Calculated properties

According to DFT-PBE, BaCuF4 in Cmc21, #36 (+3% equibiaxial strain in (001)) has a volume of 15.6 Å³/atom. In the lab, unstrained BaCuF4 (Cmc21) shows a volume of 14.46 Å³/atom (diffraction). At the rigid-ion Morse (force field) level, Sc2O3 in C2/m (-3.6% uniaxial strain along [001]) shows a volume of 12.1 Å³/atom. Experiment gives unstrained Sc2O3 (Ia-3) a volume of 11.80 Å³/atom (diffraction). At the DFT-PBEsol level, SnSiO4 in Cmmm, #65 shows a volume of 10.0 Å³/atom. At the DFT-PBE level, HoFe3Tl2 in P6/mmm, #191 shows a volume of 18.8 Å³/atom.